Calculated properties

Q: What does r2SCAN+U+rVV10 give for KCuAuBr6 (P1)?
A: The mean atomic volume is 31.3 Å3/atom.

Task: estimate the r2SCAN meta-GGA result for Sr3BiRhO6 (R-3c).
Answer: mean atomic volume 14.6 Å3/atom

Q: What does r2SCAN+U give for Cs2AcPu3O12 (C2/m)?
A: The mean atomic volume is 17.8 Å3/atom.

Task: estimate the r2SCAN meta-GGA result for VMo6 (R-3m).
Answer: mean atomic volume 15.3 Å3/atom

Q: What does r2SCAN meta-GGA give for Li4CaIn8 (I4/mmm)?
A: The mean atomic volume is 22.1 Å3/atom.

Task: estimate the r2SCAN meta-GGA result for Y3Rh2IrIn3 (P-62m).
Answer: mean atomic volume 21.2 Å3/atom

Q: What does r2SCAN+rVV10 give for Rb4Ce3NpS8 (R-3m)?
A: The mean atomic volume is 29.4 Å3/atom.

Q: What does r2SCAN meta-GGA give for Sr2AuGa (P21/m)?
A: The mean atomic volume is 30.4 Å3/atom.

Task: estimate the r2SCAN meta-GGA result for Y4Pt3Ga16 (P4/mmm).
Answer: mean atomic volume 18.2 Å3/atom

Task: estimate the r2SCAN+U+rVV10 result for Rb4CuSb2Cl12 (C2/m).
Answer: mean atomic volume 27.9 Å3/atom

Q: What does r2SCAN+U give for BaSrFe4O8 (Imm2)?
A: The mean atomic volume is 15.0 Å3/atom.
When BaSrFe4O8 (P-31m) is measured, the volume is 14.83 Å³/atom (diffraction).

Task: estimate the r2SCAN meta-GGA result for ScRh2Sn (I4/mmm).
Answer: mean atomic volume 16.4 Å3/atom

Q: What does r2SCAN meta-GGA give for SrLa2Pt (R-3m)?
A: The mean atomic volume is 41.0 Å3/atom.

Q: What does r2SCAN meta-GGA give for BiTi2TaO8 (C2/m)?
A: The mean atomic volume is 12.8 Å3/atom.

Task: estimate the r2SCAN+rVV10 result for NiAgSb6 (C2/m).
Answer: mean atomic volume 26.4 Å3/atom

Task: estimate the r2SCAN meta-GGA result for Sr2AcPaN4 (P2/m).
Answer: mean atomic volume 18.4 Å3/atom

Q: What does r2SCAN+rVV10 give for C14H19N (P-1)?
A: The mean atomic volume is 7.7 Å3/atom.

Q: What does r2SCAN+U give for KCu2SnF8 (P-1)?
A: The mean atomic volume is 14.9 Å3/atom.

Task: estimate the r2SCAN meta-GGA result for Ni2MnSi (Fm-3m).
Answer: mean atomic volume 11.3 Å3/atom

Task: estimate the r2SCAN meta-GGA result for La2Ni4GaGe3 (P-4m2).
Answer: mean atomic volume 17.1 Å3/atom

Q: What does r2SCAN meta-GGA give for Fr4Tl5As (I4)?
A: The mean atomic volume is 49.6 Å3/atom.

Task: estimate the r2SCAN+rVV10 result for RbAuS3 (C2/c).
Answer: mean atomic volume 26.8 Å3/atom

Q: What does r2SCAN+rVV10 give for LiMgBr3 (C2/m)?
A: The mean atomic volume is 24.2 Å3/atom.

Task: estimate the r2SCAN meta-GGA result for CaMn2Si2C (P4/mmm).
Answer: mean atomic volume 14.3 Å3/atom

Task: estimate the r2SCAN meta-GGA result for Sc3ZrC2Te2 (P3m1).
Answer: mean atomic volume 18.3 Å3/atom

Task: estimate the r2SCAN meta-GGA result for NaVN2 (I-42d).
Answer: mean atomic volume 13.4 Å3/atom

Task: estimate the r2SCAN meta-GGA result for SrCaF5 (P4/mmm).
Answer: mean atomic volume 13.1 Å3/atom

Task: estimate the r2SCAN meta-GGA result for AgMnS2 (Cm).
Answer: mean atomic volume 18.7 Å3/atom

Task: estimate the r2SCAN meta-GGA result for Ba4Rh3C5 (C2/m).
Answer: mean atomic volume 21.3 Å3/atom

Task: estimate the r2SCAN meta-GGA result for Mo6Co7 mu phase.
Answer: mean atomic volume 12.8 Å3/atom
In experiments on Mo6Co7 (R-3m), the volume is 12.90 Å³/atom (diffraction).

Q: What does r2SCAN meta-GGA give for AgAs3S5 (C2/m)?
A: The mean atomic volume is 21.2 Å3/atom.

Q: What does r2SCAN meta-GGA give for Ca2YMgSe4 (P2/m)?
A: The mean atomic volume is 24.1 Å3/atom.